Calculated properties

AlGaInP₃ (space group #8), (100) in-plane biaxial strain of -0.8%; PBEsol; cell volume per atom: 21.6 Å^3/atom
In₃O₆Sc (space group #146), -2% uniaxial strain parallel to [11-20]; MACE-MPA-0 (machine-learned potential); cell volume per atom: 12.9 Å^3/atom
L10 FeNi (space group #123), +2% uniaxial strain parallel to [001]; r2SCAN; cell volume per atom: 11.2 Å^3/atom [measured: unstrained FeNi (P4/mmm): volume = 11.49 Å³/atom (diffraction)]
HfO₄Zr (space group #4), (001) in-plane biaxial strain of -1.2%; PET-OMAD-S (machine-learned potential); cell volume per atom: 10.9 Å^3/atom